DFT results

Q: What does LDA give for CdPbS4Sn2 (C2/m)?
A: The volume is 23 Å³/atom.

Q: What does HSE06 give for CdMgS2 (Pmmn)?
A: The volume is 19 Å³/atom.

Task: estimate the HSE06 result for melilite-type Be2O7SiY2.
Answer: volume 10 Å³/atom
When Be2O7SiY2 (P-421m) is measured, the volume is 10.50 Å³/atom (diffraction).

Q: What does rVV10 give for HfPt2S2Se4 (C2/m)?
A: The volume is 23 Å³/atom.

Q: What does PET-MAD-S 1.6 (machine-learned potential) give for Ca3H2Pb (Cmcm)?
A: The volume is 22 Å³/atom.
When it is measured, the volume is 22.45 Å³/atom (296 K, diffraction).

Q: What does r2SCAN+D3(BJ)-ATM give for Ga2RhSc3 (P4/mmm)?
A: The volume is 18 Å³/atom.

Q: What does r²SCAN give for Pd8Cd5Au3Bi2 (Cm)?
A: The volume is 18 Å³/atom.

Q: What does SevenNet-l3i5 (machine-learned potential) give for Cu5Ni6Ta (P2/m)?
A: The volume is 12 Å³/atom.

Q: What does MACE-MPA-0+D3(BJ) (machine-learned potential) give for Mg2Cd2ZnS5 (Imm2)?
A: The volume is 23 Å³/atom.

Q: What does PET-OMAD-S (machine-learned potential) give for ditantalum silicide (Ta2Si) (I4/mcm)?
A: The volume is 16 Å³/atom.

Task: estimate the rigid-ion Morse (force field) result for orthorhombic-I zirconium oxide (Pbca).
Answer: volume 11 Å³/atom
Experimentally, ZrO2 (P21/c) has a volume of 11.72 Å³/atom (diffraction).

Q: What does r2SCAN+D3(BJ)-ATM give for WPd2Ag (P4/mmm)?
A: The volume is 15 Å³/atom.

Q: What does GGA-PBEsol give for CsKO (C2/m)?
A: The volume is 31 Å³/atom.

Task: estimate the PET-OMat-S (machine-learned potential) result for AlGaIn2Se6 (P1).
Answer: volume 29 Å³/atom

Q: What does LDA give for NbTa (R-3m)?
A: The volume is 18 Å³/atom.

Q: What does AM05 give for distrontium silicate (Sr2SiO4) (Fddd)?
A: The volume is 15 Å³/atom.

Task: estimate the GGA-PBEsol result for FeZr3 (P4/mmm).
Answer: volume 19 Å³/atom
Experimentally, FeZr3 (Cmcm) has a volume of 20.09 Å³/atom (diffraction).

Q: What does GGA-PBEsol give for barium cobaltate (BaCoO3) (Cmcm) (remark: doubtful)?
A: The volume is 14 Å³/atom.
As measured, BaCoO3 (P-6m2) has a volume of 13.11 Å³/atom (diffraction).

Q: What does optB88-vdW give for SeTeTi6 (Pm-3)?
A: The volume is 17 Å³/atom.

Task: estimate the PET-OMat-S (machine-learned potential) result for Co2AlGe2 (P-3m1).
Answer: volume 14 Å³/atom

Task: estimate the HSE06 result for Co2Ni9Pt (P-3m1).
Answer: volume 12 Å³/atom

Q: What does MACE-MPA-0 (machine-learned potential) give for VCr5Mo (P21/m)?
A: The volume is 13 Å³/atom.

Q: What does PET-MAD-S 1.6 (machine-learned potential) give for Hf4P5 (I4/m)?
A: The volume is 19 Å³/atom.

Task: estimate the PET-OMat-S (machine-learned potential) result for vanadium digermanide (VGe2) (P6222).
Answer: volume 15 Å³/atom